Calculated properties

* intermetallic PtNi8(1 0 0) surface in I4/mmm, 3.7 Å film: HSE06 (remark: doubtful: the cells may be in different spin or electronic states, so their differences needn't come from the stated change) net magnetic moment μ 0.93 μ_B/atom
* Li2CaAg2As2 (lithium calcium silver arsenide) in R-3m: PBEsol N(E) within ~0.4 eV of E_F 0.118 states/eV per atom
* Zr2PdNiGe4 (zirconium palladium nickel germanide) in Pm, substitutional Sb on the Ge site (Sb_Ge) (next to 3 Ge, 2 Ni, 2 Pd and 2 Zr), 1 in 16: r²SCAN+rVV10 N(E) within ~0.4 eV of E_F 0.377 states/eV per atom
* Ca2MgSbBi in Cmc21, (010) surface, 8.7 Å film: HSE06 mean NN distance 2.990 angstrom, film thickness (nucleus to nucleus) 6.428 angstrom, shortest interatomic contact 2.830 angstrom
* BiSbSe3 in Pmn21: TASK calculated widest gap in the density of states around E_F 1.428 eV, calculated HOMO-LUMO energy gap ΔE_HL 1.428 eV
* intermetallic Ag4Cu3(0 0 1) surface in C2/m, 22.6 Å film: vdW-DF-cx N(E) within ~0.2 eV of E_F 0.294 states/eV per atom
* Zr6C3N2(1 1 0) surface in C2/m, 4.7 Å film: LDA N(E) within ~0.2 eV of E_F 0.626 states/eV per atom
* Hf5CuSb3 (hafnium copper antimonide) in P6_3/mcm, neutral Hf vacancy (V_Hf) (7-fold site), 36-atom cell, from the pure elements: r2SCAN formation energy E_f 1.60 eV
* intermetallic MgScGa(10-10) surface in P6_3/mmc, 12.3 Å film: r2SCAN (remark: doubtful) N(E) within ~0.2 eV of E_F 0.785 states/eV per atom
* intermetallic NiCu4Al2 in R3m: EAM (force field) Hill shear modulus 22.13 GPa, VRH-averaged elastic modulus E 60.73 GPa, elastic tensor component C11 114.9 GPa, elastic tensor component C12 60.84 GPa, elastic tensor component C13 52.89 GPa, elastic tensor component C33 153.9 GPa
* intermetallic Np2Rh2In in P4/mbm: PET-OMat-S (machine-learned potential) volume 20.9 Å3/atom
* intermetallic CaGa2Al in Pnma: PBEsol enthalpy of formation -0.42 eV/atom
* Mg3YScCo2 in C2/m: HSE06 volume 20.2 Å3/atom
* Hf3ZrSSe7 in P3m1, substitutional Sb on the Se site (Sb_Se) (site 7 of 7), 1 in 21: r²SCAN+D3(BJ) substitution energy 2.97 eV
* intermetallic CaYPt2 in P4/mmm, neutral Ca vacancy (V_Ca), 32-atom cell: PBEsol N(E) within ~0.4 eV of E_F 0.390 states/eV per atom
* VNi2Si3 (vanadium nickel silicide) in R3m: HSE06 N(E) within ~0.4 eV of E_F 0.317 states/eV per atom
* Mg2MnSe3 in Imm2: r2SCAN (remark: not the ground state) net magnetic moment μ 0.83 μ_B/atom
* intermetallic CoAu3Al6(11-20) surface in P3m1, 8.5 Å film: MACE-MPA-0 (machine-learned potential) γ_surf 1.05 J/m2
* lead hafnium oxide (PbHfO3) in P2_1/m, (0 1 0) surface plane, 10.3 Å film: LAK calculated energy band gap 3.15 eV [measured: bulk PbHfO3 (perovskite, Pbam): band gap 3.4 eV (optical measurement)]
* Mg2Cd3STe4 in Cm: HSE06 calculated widest gap in the density of states around E_F 2.014 eV, calculated HOMO-LUMO energy gap ΔE_HL 2.014 eV
* InGeGaTe3(11-20) surface in P3m1, 6.3 Å film: WC electron affinity χ 4.26 eV
* BaNbAs (barium niobium arsenide) in P4/nmm, neutral As vacancy (V_As), 48-atom cell: BEEF-vdW N(E) within ~0.4 eV of E_F 0.536 states/eV per atom
* CrN2 in P63/mmc, neutral Cr vacancy, 54-atom cell, N-rich: PBEsol formation energy E_f 4.94 eV
* NaCuS (sodium copper sulfide) in Cmcm: r2SCAN calculated energy band gap 0.80 eV